Computed values

A Hf atom (bonded to 4 N, and to Ni of the surface) of intact adsorbed Hf(NMe2)4 on pristine NiAl(110) (adsorbed at a surface density of 1.08 × 10¹⁴ per cm²) was studied in RPBE ΔSCF on r2SCAN+rVV10 geometries (remark: not checked against measurements; less sure for a transition metal in a compound), where its core-level Hf 4f7/2 binding-energy shift (relative to Hf bonded to 4 N in gaseous Hf(NMe2)4, after adding the adsorbate-free surface's work function) equals 0.04 eV.

An O atom (of a hydroxyl; neighbours Ga at 1.94 Å (which has 5 O), Zn at 2.05 Å (5 O); H at 0.967 Å; 0.97 Å from the defect) at interstitial H (charge -1; as a hydroxyl; nearest metals Zn at 2.4 Å, Ga at 2.4 Å, Ga at 2.8 Å, Ga at 3.4 Å and Ga at 3.6 Å) in melt-quenched amorphous InGaZnO4 (quench rate 270 K/ps) was studied in LAK on r2SCAN geometries (remark: such values missed their lab check; a learned potential made the glass; metals trap two of the electrons, and in HSE06 such forms are almost never as stable as charge +1; includes a lasting rearrangement of the glass), where its quadrupole coupling C_Q of ¹⁷O equals -6.57 MHz and its field-gradient asymmetry η equals 0.72.

A nearest-neighbor P_Ge–H_i pair in zinc-blende Si0.5Ge0.5 (alloy with ordered site occupancies, energetically preferred defect structure taken separately for each charge) was studied in DFT (r2SCAN) (remark: not checked against measurements), where its lowest principal value of the elastic dipole (positive if it expands the crystal) (charge 0) equals -1.5 eV, its middle principal value of the elastic dipole (positive if it expands the crystal) (charge 0) equals -1.5 eV and its highest principal value of the elastic dipole (positive if it expands the crystal) (charge 0) equals 3.0 eV.

the Re + Bi system (two neutral atoms in free space) (head-on impact, CM-frame energies, lowest electronic state obtained) was studied in scalar-relativistic ωB97M-V (remark: not checked against measurements), where its distance of closest approach (at 300 eV) equals 1.046 Å, its distance of closest approach (at 1000 eV) equals 0.793 Å and its distance of closest approach (at 3000 eV) equals 0.596 Å.

polar orthorhombic (Pca21) ZrO2 with Fe on 18.8% of the cation sites and compensating vacancies on 4.69% of the O sites (stress-free, one quasi-random Zr26Fe6O61 cell) was studied in r2SCAN+rVV10, where its mean Born effective charge of Fe equals 3.69 e, its mean Born effective charge of Zr equals 5.37 e and its mean Born effective charge of O equals -2.65 e.

Within r2SCAN ΔSCF, the point defect V_Ti in anatase TiO2 (charge -4, atom: O with 2 Ti at 1.81 to 1.83 Å, 2.0 Å from the defect) (remark: such values missed their lab check) is found to have a core-level O 1s binding-energy shift (relative to the perfect crystal) of -0.72 eV, an initial-state part of the O 1s shift (relative to the perfect crystal) of -0.61 eV and a final-state (screening) part of the O 1s shift (relative to the perfect crystal) of -0.11 eV.

Within harmonic transition-state theory on RPBE//rev-vdW-DF2, the reaction WOF* → WF* + O* on Si-terminated tetragonal WSi2(112) (remark: the surface itself rearranges) is found to have a log10 of the backward rate constant in s⁻¹ (300 °C, per site at unit coverages) of 4.3.

a C dangling bond (backed by three Si) with added F near the interface of Al2O3 on 4H-SiC(0001) (1.0 Å into the 4H-SiC from interface 2, the C face, (000-1), of 4H-SiC against Al2O3) was studied in DFT (r2SCAN) (remark: one site in one model; the site was built around H, so may be tight; a lower structure may be missing; not checked against measurements), where its binding energy (positive if bound) relative to interstitial F 4.8 Å into the 4H-SiC (Fermi level at the VBM of 4H-SiC) equals 4.37 eV.

Within B2GP-PLYP-D3(BJ)//ωB97X-D3(BJ), the gas-phase dissociative ionization e⁻ + Rh(acac) → Rh⁺ + acac + 2 e⁻ (acac: acetylacetonato) (remark: not checked against measurements; a ground state's spin is unsure; an atom's spin-orbit lowering may be too small) is found to have a thermochemical threshold energy at 0 K of 10.72 eV.

Within transition-state theory on ωB97M-V//r2SCAN+rVV10, the reaction Si-H* + SiH3(NSi2H6) → Si-NSi2H6* + SiH4 on Si(100)-(2×1):H with one H per dimer atom (lateral cell area 1.18 nm², under 10 Pa of gas) (remark: r2SCAN+rVV10 missed its lab check on sticking probabilities; the saddle covers only part of the step; with estimated vibrations) is found to have a log10 of the rate constant of the reaction from the adsorbed state in s⁻¹ (250 °C) of -5.7.

Sn(NMe2)4 adsorbed on amorphous HfO2 with 6.7 OH per nm² (coverage 0.84 per nm², intact) was studied in r2SCAN+rVV10 (remark: one small patch, and a learned potential made the glass; at best metastable, as a reacted form is lower in r2SCAN+rVV10; a bond of the surface opens), where its shortest bond from adsorbate N to surface Hf equals 2.39 Å, its shortest bond from adsorbate Sn to surface O equals 2.13 Å, its shortest hydrogen bond (O-H···N, from the surface's H to the acceptor) equals 1.53 Å, its largest change in Sn-N bond length on adsorption equals 0.165 Å and its largest change in C-N bond length on adsorption equals 0.022 Å.

Within HSE06 (partly with r2SCAN force constants) + T-matrix and Boltzmann transport, the point defect Ge_Al in corundum (Al2O3) (q = -3, Ge relaxed off-site, no electron–phonon scattering, defect density 1e20 cm⁻³) (remark: the same calculation in r2SCAN missed its lab check on dopants that give free carriers; the defect's scattering is probably a little low) is found to have a mean phonon-defect scattering rate (2 THz) of 6.0 ns⁻¹, a mean phonon-defect scattering rate (3 THz) of 210 ns⁻¹, a mean phonon-defect scattering rate (4 THz) of 340 ns⁻¹, a mean phonon-defect scattering rate (6 THz) of 360 ns⁻¹, a mean phonon-defect scattering rate (8 THz) of 280 ns⁻¹ and a mean phonon-defect scattering rate (12 THz) of 310 ns⁻¹.

An inhibitor layer of acetone (bound by acetone → C3H5O* + ½ H2) on bare W(110) slab (cell footprint 1.48 nm²) was studied in r2SCAN+rVV10 (remark: this method missed its lab check on layers' densities and losses), where its reaction energy per added molecule (from 4.7 to 5.4 per nm²) equals 0.14 eV.

The etch step (*N)2HfF2 + H2O(g) → (*N)HfF2(OH) + *NH (H2O breaking the Hf-N back bond; once the site has reacted with 1 HF; Hf in place of the reacting Si atom; the site also has a dative bond to *NH; the site also has a dative bond to *NH2) on (0001) surface of β-Si3N4 terminated by NH2 (6.0 nm⁻²) and NH (6.0 nm⁻²) (computational cell spanning 1.50 nm² in the surface plane) was studied in r2SCAN+rVV10, where its highest occupied level of the slab (before the step, relative to vacuum) equals -4.73 eV, its lowest unoccupied level of the slab (before the step, relative to vacuum) equals -0.75 eV and its change in the cell's outward dipole (with the products adsorbed, from the surface before the step) equals -0.44 e Å.

CHCHCHCH_ads → CHCHCHC_ads + H_ads on silicon-terminated TiSi2(111) with the C54 structure was studied in RPBE//rev-vdW-DF2 (remark: not checked against measurements; the surface itself rearranges), where its reaction energy (each species adsorbed separately) equals 0.19 eV.

chlorine-assisted abstraction Si2H6* + Cl* → SiH3SiH2* + HCl* on Ni-terminated δ-Ni2Si(100) (axes b < a < c) was studied in harmonic transition-state theory on rev-vdW-DF2 (remark: this method missed its lab check on barriers; a bond is so stretched that an adsorbate may be little more than its pieces), where its log10 of the backward rate constant in s⁻¹ (300 °C, per site at unit coverages) equals 9.7.

The (101) surface of IrSi in Pnma (outer planes as cut: Si/Si/Si/Si at depths of 0.0/0.5/1.5/2.1 Å, axes: 5.6 × 3.3 × 6.3 Å) was studied in rev-vdW-DF2 (remark: not checked against measurements; the surface reconstructs far from this termination), where its work function equals 4.8 eV. In the lab, IrSi (Pnma) shows a work function of 5.08 eV (photoemission in UHV).

Within HSE06//r2SCAN+rVV10, the reaction N(surface) + 3 HF(g) → 3 F(surface) + NH3(g) on originally bare AlN(10-10) in which 2.2 N per nm² were replaced by 3 F apiece (simulation cell with a 0.93 nm² cross-section parallel to the surface) (remark: not checked against measurements) is found to have a mean reaction energy (from zero up to this coverage) of -6.20 eV and a mean reaction energy (from 1.1 per nm² up to this coverage) of -5.75 eV.

Within PBE0-D3(BJ)//ωB97X-D3(BJ), gas-phase PF3⁺ formation via e⁻ + RuH(PF3)3 → RuH(PF3)2 + PF3⁺ + 2e⁻ (remark: not checked against measurements) is found to have a thermochemical threshold energy at 0 K of 12.93 eV.

Within DFT (LDA), GaN (wurtzite), La content 41.7% of cation sites (zero pressure, one Ga28La20N48 SQS) (remark: not checked against measurements) is found to have a lattice constant a of 3.480 Å and a lattice constant c of 5.526 Å.

Ga on Si's site next to interstitial H in α-quartz SiO2 in P3221 (net spin 0 μB at charge 0 and 1 μB at charge -1) was studied in HISS (remark: it has rearranged away from the named sites; one charge is never the lowest (negative U); one vibration describes it poorly; from an extrapolated curve; such values missed their lab check), where its Huang Rhys factor (charge -1, from the geometry of charge 0) equals 95.

Within LAK on r2SCAN geometries, an In atom (bonded to 6 O; 3.87 Å from the defect) at an O vacancy holding one H (charge -1; as H on metal; the missing O was bonded to 3 In and 1 Zn; nearest metals In at 1.7 Å, In at 2.0 Å, In at 2.3 Å, In at 3.5 Å and In at 3.9 Å) in amorphous In-Ga-Zn-O (In:Ga:Zn = 10:1:1) (remark: such values missed their lab check, which had only other elements; a learned potential made the glass; it may ionize in a larger cell; metals trap two of the electrons, and in HSE06 such forms are almost never as stable as charge +1) is found to have a quadrupole coupling C_Q of ¹¹⁵In of -229 MHz.

Within r2SCAN on HSE06 geometries, P on Si's site next to a vacancy of Si in 4H-SiC in P63mc (4H polytype, charge -2, spin 1/2, on the hexagonal site of Si and the quasi-cubic site of Si, about C1 symmetry, nucleus: C with 3 Si at 1.83 Å, with the most spin) is found to have a net spin on the atom (in its Voronoi cell) of 0.627 electrons.

Within TASK, interstitial H near the interface of SiO2 on Si0.75Ge0.25(110) strained to Si (5.2 Å into the amorphous SiO2 from interface 2, bonded to 1 O at charge +1, bonded to 1 Si at charge -1) (remark: one site in one model; the same calculation in HSE06 missed its lab check) is found to have a transition level above valence band of Si0.75Ge0.25 (+1/-1) of 0.42 eV.